WRh5 (space group P-62m, No. 189), (10-10)-oriented surface, 12.2 Å thin film; r²SCAN+D3(BJ)-ATM+SOC; electron work function: 4.40 eV
KInSbH (space group R3m, No. 160), (11-20)-oriented surface, 6.8 Å thin film; HISS; calculated direct gap E_g,dir: 1.325 eV
RuNi8 (space group I4/mmm, No. 139); LDA (VWN); magnetic moment: 0.56 Bohr magnetons per atom
Ba3ZrFe2O9 (space group P-3m1, No. 164), point defect Ca_Ba (site 2 of 2), on 1 of 9 sublattice sites; HSE06 (remark: doubtful: the cells may differ in a second way, such as a distortion that only some of them made, so their differences needn't come from the stated change); calculated largest gap near E_F: 1.263 eV; calculated HOMO-LUMO gap: 1.263 eV; largest local magnetic moment (spin contribution): 3.995 Bohr magnetons
ordered MgSi0.5Ge0.5P0.5As1.5 (space group P1, No. 1); r2SCAN; volume: 23.3 Å3/atom
orthorhombic MgSiN2 (space group Pna21, No. 33), point defect Se_N (site 2 of 2), Se doping level: 12.5%; PBEsol+D3(BJ); calculated largest gap near E_F: 1.888 eV; calculated HOMO-LUMO gap: 0.000 eV; vs expt.: undoped MgSiN2 (wurtzite-type superstructure, orthorhombic, Pna21): band gap 5.6 eV (powder, X-ray absorption and emission spectroscopy)
Ga3AlN3P (space group Pm, No. 6), point defect Zn_Ga (site 1 of 3), on 1 of 12 sublattice sites; PBEsol; substitution energy E_sub: 0.56 eV
NbCo7 (space group Fm-3m, No. 225), point defect Ta_Nb, on 1 of 4 sublattice sites; PBEsol; density of electronic states g(E) within roughly 0.4 eV on either side of the Fermi level: 1.210 states/eV per atom; electron spin polarization in an energy window around E_F: -38.09 %; net spin magnetisation per cell: 32.85 Bohr magnetons; largest local magnetic moment (spin contribution): 1.744 Bohr magnetons
Li3AlGa2O6 (space group Cm, No. 8), (010)-oriented surface, 4.6 Å thin film; PBEsol; E_surf: 0.90 J/m²
ScBiS3 (space group P21/m, No. 11), (100)-oriented surface, 6.1 Å thin film; optB86b-vdW (remark: doubtful: it includes the strain energy of another functional's geometry); E_surf: 0.48 J/m²
Mg2Zr4In9Pb (space group P1, No. 1), dopants on mutually distant sites; MS0; density of electronic states g(E) within roughly 0.4 eV on either side of the Fermi level: 0.463 states/eV per atom
PtNi2Si3 (space group R3m, No. 160), (11-20)-oriented surface, 7.4 Å thin film; SevenNet-l3i5 (machine-learned potential) (remark: doubtful: the cells may differ in a second way, such as a distortion that only some of them made, so their differences needn't come from the stated change); E_surf: 1.34 J/m²